Calculated properties

| Formula | Space group | Case | Functional | Remark | Result | experiment |
|---|---|---|---|---|---|---|
| orthorhombic beryllium dibromide | Ibam | -1.2% uniaxial strain along [001] | HSE06@PBE | - | calculated energy gap 6.55 eV | - |
| rock-salt lead monosulfide | - | - | rev-vdW-DF2 | - | formation energy per atom -0.66 eV atom⁻¹ | formation enthalpy = -98.3 kJ/mol, or -0.509 eV/atom (galena, 298.15 K) |
| Hf2MoTiO8 | P-42m | - | DFT (PBEsol) | - | calculated density 8.421 g/cm³; average distance from each atom to its closest neighbor 1.959 Å; a 5.028 Å; unit-cell parameter c 4.904 Å; ⟨dNN⟩ (Mo site, 8-fold coordination) 2.182 Å | - |
| InGa2AlO6 | R3 | -1.5% biaxial strain in the (0001) plane, other dimensions held | DFT (PBE) | - | electron effective mass m* 0.25 m_e | - |
| orthorhombic lutetium orthotantalate | Pnc2 | - | r2SCAN+rVV10 | doubtful: it relaxed to a cell whose proportions differ from the given one's by over 8% | atomic volume 11.5 A^3/atom | LuTaO4 (P2/c): volume = 11.92 Å³/atom (diffraction) |
| monoclinic aluminum orthoniobate | P21/c | at 9 GPa | HSE06@PBE | - | calculated Eg (direct) 4.308 eV | - |
| rhombohedral indium scandium oxide (InSc3O6) | R3 | +2% biaxial strain in the (0001) plane | DFT (PBEsol) | - | strain energy 10.18 meV per atom; mean in-plane stress σ∥ (positive = tensile) 6.777 GPa | - |
| rhombohedral magnesium zinc oxide (MgZnO2) | R3m | -3% biaxial strain in the (0001) plane | rigid-ion Morse (force field) | - | strain energy 16.34 meV per atom; mean in-plane stress σ∥ (positive = tensile) -7.556 GPa | - |
| tungsten(IV) sulfide | - | atomically thin sheet, +0.8% uniaxial strain in its plane, at right angles to a shortest lattice vector | DFT (PBEsol) | - | strain energy 0.829 meV per atom; in-plane uniaxial stress (+ tensile, − compressive) 1.156 N/m | - |
| anti-CdCl2-type dicesium oxide | R-3m | - | MS2 | - | calculated Eg (direct) 1.633 eV | smallest direct gap = 2.2 eV (powder, 4.2 K, optical absorption) |
| monoclinic Al1 B1 N2 | C2/m | - | DFT-LDA | - | calculated Eg (direct) 2.952 eV | - |
| tetragonal Fe-Ru compound FeRu | P4/mmm | +1% uniaxial strain along [100] | DFT (PBEsol) | doubtful | unit-cell parameter c 3.530 Å; calculated density 11.07 g/cm³; average distance from each atom to its closest neighbor 2.539 Å; minimum first-shell coordination distance d_min of Fe 2.539 Å; largest Fe–ligand distance in the first coordination shell 2.595 Å; mean transverse strain ε_trans -0.249 % | - |
| trigonal Ge1 O4 Ti1 | P-3m1 | +2.25% uniaxial strain along [11-20] | rigid-ion Morse (force field) | - | atomic volume 22.1 A^3/atom | - |
| ZnGaAl | P4mm | - | DFT (PBEsol) | doubtful: the cell is unstable against strain in DFT | stiffness matrix element C11 107.1 GPa; stiffness matrix element C12 49.58 GPa; stiffness matrix element C13 53.49 GPa; stiffness matrix element C33 102.4 GPa; stiffness matrix element C44 -61.76 GPa | - |
| monoclinic zirconium hafnium nitride (Zr4Hf3N7) | C2/m | - | r2SCAN meta-GGA | - | minimum first-shell coordination distance d_min of Hf 2.202 Å; largest Hf–ligand distance in the first coordination shell 2.278 Å | - |
| tetragonal scandium orthotantalate | P-4m2 | - | DFT (PBEsol) | - | calculated Eg (direct) 2.896 eV | - |
| monoclinic Co-Ga-Sn compound Co3Ga2Sn2 | Cm | - | SevenNet-l3i5 (machine-learned potential) | - | min. optical phonon freq. at Γ (imag. as negative) 79.46 cm^-1 | - |
| rhombohedral C1 Ge1 In1 Nb1 | R3m | - | DFT (PBE) | - | formation energy per atom 0.35 eV atom⁻¹ | - |
| GeSb2Se2Te2 | - | sheet | DFT (PBE) | doubtful | valence band maximum below the vacuum level 6.01 eV | - |
| monoclinic As5 In8 P3 | Pm | Pm order with 46% unlike pairs | DFT (PBEsol) | - | formation energy per atom -0.19 eV atom⁻¹ | - |
| monoclinic strontium gallium arsenide (SrGa2As2) | P21/c | -3% biaxial strain in the (001) plane, other dimensions held | DFT (PBEsol) | - | strain energy 12.64 meV per atom; mean in-plane stress σ∥ (positive = tensile) -2.888 GPa | - |
| trigonal barium magnesium phosphide (BaMg2P2) | P-3m1 | +0.75% biaxial strain in the (0001) plane | DFT (PBEsol) | - | calculated Eg (direct) 1.734 eV | - |
| orthorhombic Nb1 O6 P1 Pb2 | Pmm2 | - | DFT (PBEsol) | - | calculated density 7.555 g/cm³; average distance from each atom to its closest neighbor 1.947 Å; a 3.952 Å; lattice parameter b 8.122 Å; unit-cell parameter c 4.343 Å; P-site bond distance averaged over the first neighbor shell 1.549 Å | - |
| Zn2PBr | - | sheet, -1.5% uniaxial strain along a shortest lattice vector | DFT (PBEsol) | - | strain energy 1.470 meV per atom; in-plane uniaxial stress (+ tensile, − compressive) -0.834 N/m | - |
| orthorhombic F3 P3 Pb2 Ti2 | Pmmm | -3% biaxial strain in the (001) plane | DFT (PBEsol) | - | DOS within ~0.2 eV of EF 0.357 states/eV per atom; strain energy 19.46 meV per atom; mean in-plane stress σ∥ (positive = tensile) -6.013 GPa | - |
| orthorhombic nickel monoaluminide | Amm2 | started as Amm2 | revPBE | - | atomic volume 12.7 A^3/atom | NiAl (Pm-3m): volume = 11.96 Å³/atom (diffraction) |
| monoclinic Mo-Al compound Mo3Al8 | C2/m | - | DFT-LDA | - | DOS within ~0.4 eV of EF 0.203 states/eV per atom | - |
| HgPbSSe | P3m1 | - | DFT (PBEsol) | - | calculated density 6.787 g/cm³; average distance from each atom to its closest neighbor 2.654 Å; a 4.346 Å; unit-cell parameter c 7.759 Å; ⟨dNN⟩ (Hg site, 4-fold coordination) 2.638 Å | - |
| tetragonal As1 In2 P1 | P-4m2 | +1.2% shear strain between [110] and [001] | HSE06 hybrid DFT | - | calculated Eg (direct) 0.921 eV | - |
| rhombohedral titanium ruthenium oxide (TiRuO3) | R-3 | - | r2SCAN meta-GGA | - | formation energy per atom -2.16 eV atom⁻¹ | - |
| tetragonal As1 Ga1 In1 P1 | P-4m2 | -0.75% biaxial strain in the (001) plane | PET-MAD-S 1.6 (machine-learned potential) | - | strain energy 0.825 meV per atom; mean in-plane stress σ∥ (positive = tensile) -0.734 GPa | - |
| hexagonal scandium ruthenium iron phosphide (ScRu3Fe3P4) | P-6m2 | - | DFT (PBE) | - | a 6.844 Å; unit-cell parameter c 3.477 Å | - |